{"formula": "MoTiTa2S8", "sg": "Pmm2", "xc": "PBE+D3(BJ)", "theoretical band gap [eV]": 0.0}
{"formula": "A15 Mo3Pt", "sg": "Pm-3n", "case": "-2.4% uniaxial strain along [111], other dimensions held", "experiment": "unstrained Mo3Pt (A15, Pm-3n): band gap = 0 eV (a metal, no gap)", "xc": "DFT (PBEsol)", "theoretical band gap [eV]": 0.0}
{"formula": "Pd2Ca", "sg": "Fd-3m", "case": "cell parameters taken from CaAl2", "xc": "DFT-LDA", "theoretical band gap [eV]": 0.0}
{"formula": "Al3Ga2As3Sb2", "sg": "R3m", "xc": "SCAN", "theoretical band gap [eV]": 0.0}
{"formula": "Co2GeSi", "sg": "P2_1", "case": "uniaxial [001] strain of +1.2%", "xc": "DFT (PBEsol)", "theoretical band gap [eV]": 0.0}
{"formula": "SiO2", "sg": "I41/amd", "experiment": "SiO2 (amorphous, fused silica): band gap = 9.0 eV (298 K)", "xc": "HSE06@PBE", "theoretical band gap [eV]": 7.8}
{"formula": "ZnH2O2", "case": "2D sheet", "xc": "HSE06 hybrid DFT", "theoretical band gap [eV]": 3.8}
{"formula": "Cs2LiGaI6", "sg": "P4/mmm", "xc": "DFT (PBE)", "theoretical band gap [eV]": 0.0}
{"formula": "PdPt2NiSi4", "sg": "Pm", "case": "on the lattice of CoPt2NiSi4", "xc": "r2SCAN meta-GGA", "theoretical band gap [eV]": 0.0}
{"formula": "CsH2PO4", "sg": "P21", "case": "-2.4% biaxial strain in the (001) plane, other dimensions held", "xc": "HSE06 hybrid DFT", "theoretical band gap [eV]": 7.4}
{"formula": "NaGe3P3", "sg": "Pmc2_1", "case": "(001) biaxial strain, ε = -2%", "experiment": "unstrained NaGe3P3 (Pmc21): optical gap = 2.06 eV (at an unstated temperature, by diffuse reflectance)", "xc": "HSE03", "theoretical band gap [eV]": 1.6}
{"formula": "AlScN2", "sg": "Cm", "xc": "DFT (PBE)", "theoretical band gap [eV]": 3.0}
{"formula": "TlAlCO", "sg": "P63mc", "xc": "r2SCAN meta-GGA", "theoretical band gap [eV]": 0.0}
{"formula": "TiSSe", "case": "2D sheet, ΔL/L0 = +3% along the in-plane direction orthogonal to a shortest lattice vector, other dimensions clamped", "xc": "r2SCAN meta-GGA", "remark": "doubtful: so small a gap may close between the k-points", "theoretical band gap [eV]": 0.1}
{"formula": "TiHfS6", "case": "2D sheet", "xc": "DFT (PBE)", "theoretical band gap [eV]": 0.6}
{"formula": "Li3PS4", "sg": "I-42m", "case": "uniaxial [110] strain of -2%", "xc": "DFT (PBEsol)", "theoretical band gap [eV]": 2.8}
{"formula": "Li2Na2TeSe3", "sg": "P3m1", "case": "external pressure of 1.5 GPa", "xc": "r2SCAN meta-GGA", "theoretical band gap [eV]": 0.3}
{"formula": "FeMgCaH6", "sg": "F-43m", "case": "(110)-plane biaxial strain: +1.5%, cell clamped out of plane", "xc": "GW (G0W0 from PBE)", "theoretical band gap [eV]": 2.6}
{"formula": "Ir5Sn7", "sg": "I4mm", "xc": "LAK", "theoretical band gap [eV]": 0.0}
{"formula": "Ga2CuAgSe4", "sg": "I-4", "xc": "HSE06 hybrid DFT", "theoretical band gap [eV]": 1.3}
{"formula": "NaKHI", "sg": "P4mm", "xc": "HSE06@PBE", "theoretical band gap [eV]": 4.5}
{"formula": "Sn3SO6", "sg": "Cmcm", "case": "external pressure of 2 GPa", "xc": "HSE06@PBE", "theoretical band gap [eV]": 2.9}
{"formula": "AgCuGa", "sg": "I4mm", "xc": "DFT (PBEsol)", "theoretical band gap [eV]": 0.0}
{"formula": "MgZn4O5", "sg": "P63mc", "experiment": "Mg0.2Zn0.8O (wurtzite, P63mc): band gap = 3.58 eV (film, 300 K, UV-Vis transmittance and reflectance)", "xc": "DFT (PBE)", "theoretical band gap [eV]": 1.1}